DFT results

compound; symmetry; case; theory; result; experiment
2H-tungsten(IV) selenide; P63/mmc, No. 194; vanadium at the W position, site fraction 1/8; PBE+D3(BJ); "lattice parameter along the a axis 3.284 Å; cell parameter along the c axis 12.65 Å; doped-site bond distance d_avg, averaged over the 6 nearest neighbours 2.486 Å; ΔV_atom/V_atom -0.674 %"; -
SiGe; Imm2, No. 44; -; DFT-PBEsol; "lattice parameter along the a axis 3.929 Å; b 6.788 Å; cell parameter along the c axis 6.803 Å"; -
InGaS2; R3m; Zn substituting for Ga, 1 in 7; PBE+D3(BJ); "lattice parameter along the a axis 3.747 Å; cell parameter along the c axis 23.12 Å; doped-site bond distance d_avg, averaged over the 4 nearest neighbours 2.433 Å; ΔV_atom/V_atom -1.013 %"; -
BaIr2P2; I4/mmm, No. 139; -; DFT-PBEsol; "lattice parameter along the a axis 3.940 Å; cell parameter along the c axis 12.51 Å"; a = 3.947, c = 12.559 Å (ThCr2Si2-type tetragonal, single crystal, single-crystal X-ray diffraction)
CdS; Imm2; As substituting for S, under +0.75% of biaxial strain in the (110) plane, 6.25% As; DFT-PBEsol; "lattice parameter along the a axis 4.111 Å; b 4.155 Å; cell parameter along the c axis 5.877 Å; doped-site bond distance d_avg, averaged over the 4 nearest neighbours 2.571 Å; ΔV_atom/V_atom 0.383 %"; -
MnB2 (manganese diboride); P6/mmm, No. 191; Ti at the Mn position, site fraction 1/8; DFT-PBEsol; "lattice parameter along the a axis 2.981 Å; cell parameter along the c axis 2.941 Å; doped-site bond distance d_avg, averaged over the 12 nearest neighbours 2.284 Å; ΔV_atom/V_atom 1.665 %"; -
KAlSeTe; Fmmm, No. 69; Pb at the Al position, site fraction 1/8; DFT-PBE; "lattice parameter along the a axis 6.929 Å; b 11.98 Å; cell parameter along the c axis 12.14 Å; doped-site bond distance d_avg, averaged over the 4 nearest neighbours 2.931 Å; ΔV_atom/V_atom 2.629 %"; -
Ba2FeNbO6 (barium ferroniobate); P4/mmm, No. 123; N at the O position (next to 2 Nb), doped with 16.7% nitrogen; DFT-PBEsol; "lattice parameter along the a axis 4.036 Å; cell parameter along the c axis 7.899 Å; doped-site bond distance d_avg, averaged over the 2 nearest neighbours 2.015 Å; ΔV_atom/V_atom -2.294 %"; -
BaSn3; P63/mmc, No. 194; -; DFT-PBEsol; "lattice parameter along the a axis 7.229 Å; cell parameter along the c axis 5.390 Å; crystallographic density D_x 6.718 g/cm³; mean NN distance 3.210 Å; shortest nearest-neighbor distance 3.078 Å"; a = 7.228, c = 5.469 Å (120 K, diffraction)
Hf2ZrTiSi4; Pm, No. 6; Bi at the Si position (site 1 of 4), site fraction 1/16; DFT-PBE; "lattice parameter along the a axis 5.265 Å; b 3.802 Å; cell parameter along the c axis 6.904 Å; doped-site bond distance d_avg, averaged over the 9 nearest neighbours 2.845 Å; ΔV_atom/V_atom 2.877 %"; -
ilmenite lithium metaniobate; -; Pb at the Li position, site fraction 1/8; DFT-PBEsol; "lattice parameter along the a axis 5.258 Å; cell parameter along the c axis 14.62 Å; doped-site bond distance d_avg, averaged over the 6 nearest neighbours 2.418 Å; ΔV_atom/V_atom 5.804 %"; -
Ag3Sb; Pmm2; Mg substituting for Ag (site 3 of 3), 8.33% Mg; DFT-r2SCAN; "lattice parameter along the a axis 3.233 Å; b 4.710 Å; cell parameter along the c axis 5.217 Å; doped-site bond distance d_avg, averaged over the 12 nearest neighbours 3.029 Å; ΔV_atom/V_atom 0.678 %"; -
PtTe; R-3m, No. 166; P at the Te position, 7.14% P doping, +1% biaxial strain in the (0001) plane; rev-vdW-DF2; "lattice parameter along the a axis 4.026 Å; cell parameter along the c axis 19.80 Å; doped-site bond distance d_avg, averaged over the 3 nearest neighbours 2.317 Å; ΔV_atom/V_atom -0.733 %"; -
W3S4Se2; P3m1, No. 156; I at the S position (site 2 of 4), site fraction 1/16; PBE+D3(BJ); "lattice parameter along the a axis 3.204 Å; cell parameter along the c axis 18.77 Å; doped-site bond distance d_avg, averaged over the 3 nearest neighbours 2.799 Å; ΔV_atom/V_atom 2.133 %"; -
CaTaO3; Pm-3m, No. 221; -; DFT-PBEsol; "lattice parameter along the a axis 3.988 Å; crystallographic density D_x 7.042 g/cm³; mean NN distance 2.159 Å; mean separation ⟨d⟩ between calcium and its 12 closest neighbors 2.820 Å"; -
MgZn2O3; Cm, No. 8; Cu at the Mg position (site 1 of 2), site fraction 1/6; DFT-PBEsol; "lattice parameter along the a axis 11.74 Å; b 3.259 Å; cell parameter along the c axis 7.633 Å; doped-site bond distance d_avg, averaged over the 4 nearest neighbours 1.981 Å; ΔV_atom/V_atom -0.144 %"; -
CdZnIn4O8; I-4m2; H substituting for O (next to 3 In and 1 Zn), 1 in 16; DFT-PBEsol; "lattice parameter along the a axis 6.430 Å; cell parameter along the c axis 9.116 Å; doped-site bond distance d_avg, averaged over the 4 nearest neighbours 2.375 Å; ΔV_atom/V_atom 1.677 %"; -
TaMoSe4; P-6m2, No. 187; ε_biaxial = -0.75%, strain plane (0001); PBE+D3(BJ); "lattice parameter along the a axis 3.328 Å; cell parameter along the c axis 12.69 Å"; -
alpha-sodium aluminum dioxide; -; -; DFT-PBEsol; "lattice parameter along the a axis 2.873 Å; cell parameter along the c axis 15.90 Å; crystallographic density D_x 3.591 g/cm³; mean NN distance 2.039 Å; shortest nearest-neighbor distance 1.940 Å"; a = 2.868, c = 15.88 Å (α-NaFeO2 type), density 3.61 g/cm³ (α-NaFeO2 type, high-pressure form, synthesised at 110 kbar and 900 C)
ScVGe4; F222, No. 22; -; DFT-PBEsol; "lattice parameter along the a axis 5.021 Å; b 8.585 Å; cell parameter along the c axis 8.827 Å; crystallographic density D_x 6.746 g/cm³; mean NN distance 2.636 Å; shortest nearest-neighbor distance 2.635 Å"; -
titanite-type MnSi2O5; -; Al at the Si position (4-fold site), site fraction 1/8; DFT-PBEsol; "lattice parameter along the a axis 6.758 Å; b 7.950 Å; cell parameter along the c axis 6.735 Å; doped-site bond distance d_avg, averaged over the 4 nearest neighbours 1.745 Å; ΔV_atom/V_atom 2.097 %"; -
In3P2As; I-4m2, No. 119; Sb at the As position, site fraction 1/5; DFT-PBEsol; "lattice parameter along the a axis 4.224 Å; cell parameter along the c axis 17.94 Å; doped-site bond distance d_avg, averaged over the 4 nearest neighbours 2.755 Å; ΔV_atom/V_atom 1.409 %"; -
NbW2MoSe8; Pmm2, No. 25; P at the Se position (site 1 of 4), site fraction 1/16; r²SCAN+D3(BJ); "lattice parameter along the a axis 3.346 Å; b 12.76 Å; cell parameter along the c axis 5.794 Å; doped-site bond distance d_avg, averaged over the 3 nearest neighbours 2.403 Å; ΔV_atom/V_atom -0.852 %"; -
Ca3CTe; Pm-3m, No. 221; As at the Te position, doped with 25% arsenic; DFT-PBE; "lattice parameter along the a axis 4.986 Å; doped-site bond distance d_avg, averaged over the 12 nearest neighbours 3.460 Å; ΔV_atom/V_atom -2.220 %"; -
MnVO4; Cmcm, No. 63; -; DFT (LDA); "lattice parameter along the a axis 5.472 Å; b 8.116 Å; cell parameter along the c axis 5.638 Å; crystallographic density D_x 4.506 g/cm³; mean NN distance 1.727 Å; mean separation ⟨d⟩ between manganese and its 6 closest neighbors 1.888 Å"; -
2H-MoTe2; P63/mmc; W substituting for Mo, under +1% of biaxial strain in the (0001) plane, 1 in 8; rev-vdW-DF2; "lattice parameter along the a axis 3.570 Å; cell parameter along the c axis 13.99 Å; doped-site bond distance d_avg, averaged over the 6 nearest neighbours 2.741 Å; ΔV_atom/V_atom 0.020 %"; -
WSiC2; R3m, No. 160; P at the C position (3-fold site), doped with 7.14% phosphorus; DFT-PBE; "lattice parameter along the a axis 3.142 Å; cell parameter along the c axis 17.06 Å; doped-site bond distance d_avg, averaged over the 3 nearest neighbours 2.225 Å; ΔV_atom/V_atom 3.257 %"; -
Sn3SiGe4; P3m1, No. 156; Sb at the Si position, site fraction 1/4; DFT-PBEsol; "lattice parameter along the a axis 4.258 Å; cell parameter along the c axis 13.84 Å; doped-site bond distance d_avg, averaged over the 4 nearest neighbours 2.728 Å; ΔV_atom/V_atom 2.054 %"; -
CaMg3H8; Immm, No. 71; Ga at the Mg position (site 1 of 2), site fraction 1/6; DFT-r2SCAN; "lattice parameter along the a axis 6.200 Å; b 6.492 Å; cell parameter along the c axis 6.709 Å; doped-site bond distance d_avg, averaged over the 6 nearest neighbours 1.881 Å; ΔV_atom/V_atom -0.486 %"; -
TaNb2Co8Ni; Pmm2, No. 25; Mn at the Co position (site 4 of 8), doped with 6.25% manganese; DFT-PBE; "lattice parameter along the a axis 3.636 Å; b 3.667 Å; cell parameter along the c axis 10.94 Å; doped-site bond distance d_avg, averaged over the 12 nearest neighbours 2.589 Å; ΔV_atom/V_atom 0.343 %"; -
LaLuO3; -; (11-20) film, about 8 Å thick (on the ordered crystal's own axes); DFT-PBE; "lattice parameter along the a axis 5.996 Å; b 6.519 Å; mean NN distance 2.179 Å; out-of-plane distance between the outermost atoms 6.018 Å"; -
CdMgSSe; R3m; -; DFT-PBE; "lattice parameter along the a axis 4.213 Å; cell parameter along the c axis 20.52 Å; crystallographic density D_x 3.913 g/cm³; mean NN distance 2.519 Å; shortest nearest-neighbor distance 2.460 Å"; -